DFT results

At the LDA level, PdPt5Ge3 (Amm2) shows a cell volume per atom of 14.9 Å^3/atom.
At the PBEsol level, AsP3 (R3) shows a cell volume per atom of 19.3 Å^3/atom.
According to PET-MAD-S 1.6 (machine-learned potential), beta-gallium nitride has a cell volume per atom of 11.4 Å^3/atom. Experimentally, GaN (P63mc) has a volume of 11.52 Å³/atom (diffraction).
At the r2SCAN+SOC level, Hf3ScAg4 (I4mm, No. 107) shows a cell volume per atom of 19.4 Å^3/atom.